{"formula": "TiTaSi4", "sg": "No. 22", "xc": "PET-MAD-S 1.6 (machine-learned potential)", "cell volume per atom [Å³ per atom]": 14}
{"formula": "Cd6SSe2Te3", "sg": "No. 12", "xc": "DFT-PBEsol", "cell volume per atom [Å³ per atom]": 24}
{"formula": "GaSb", "sg": "No. 123", "xc": "DFT-PBEsol", "cell volume per atom [Å³ per atom]": 23}
{"formula": "InGaSe2Te", "sg": "No. 160", "case": "at p = 3 GPa", "xc": "PBE+D3(BJ)", "cell volume per atom [Å³ per atom]": 23}
{"formula": "Fe4Co", "sg": "No. 69", "xc": "MACE-MPA-0 (machine-learned potential)", "cell volume per atom [Å³ per atom]": 12}
{"formula": "SnO2", "sg": "No. 137", "xc": "DFT (LDA)", "cell volume per atom [Å³ per atom]": 11, "experiment": "SnO2 (P42/mnm): volume 11.91 Å³/atom (diffraction)"}
{"formula": "TiO2", "sg": "No. 154", "xc": "SevenNet-0 (machine-learned potential)", "cell volume per atom [Å³ per atom]": 20, "experiment": "TiO2 (P42/mnm): volume 10.38 Å³/atom (diffraction)"}
{"formula": "Zn5HgSe5Te", "sg": "No. 156", "xc": "DFT-PBEsol", "cell volume per atom [Å³ per atom]": 24}
{"formula": "Zr5Al2C3", "sg": "No. 166", "case": "(11-20) in-plane biaxial strain of -1.6%", "xc": "PET-MAD-S 1.6 (machine-learned potential)", "cell volume per atom [Å³ per atom]": 16}
{"formula": "NiSc2O4", "sg": "No. 139", "xc": "DFT (r2SCAN)", "cell volume per atom [Å³ per atom]": 11}
{"formula": "TaTi3Si4", "sg": "No. 47", "case": "(001) in-plane biaxial strain of +1.6%", "xc": "PET-OMAD-S (machine-learned potential)", "cell volume per atom [Å³ per atom]": 15}
{"formula": "bcc Fe", "sg": "Im-3m", "case": "started as Fmmm", "xc": "PET-OMat-S (machine-learned potential)", "cell volume per atom [Å³ per atom]": 11, "experiment": "volume 11.77 Å³/atom (300 K, diffraction)"}
{"formula": "LiTaO3", "sg": "No. 167", "xc": "DFT-PBEsol", "cell volume per atom [Å³ per atom]": 11, "experiment": "LiTaO3 (R3c): volume 10.56 Å³/atom (diffraction)"}
{"formula": "CdZnSeTe", "sg": "No. 156", "xc": "Stillinger-Weber (force field)", "cell volume per atom [Å³ per atom]": 28}
{"formula": "Bi3SbTe6", "sg": "Pm", "xc": "r2SCAN+D3(BJ)", "cell volume per atom [Å³ per atom]": 34}
{"formula": "ScGa2In3N6", "sg": "No. 8", "xc": "DFT-PBEsol", "cell volume per atom [Å³ per atom]": 14}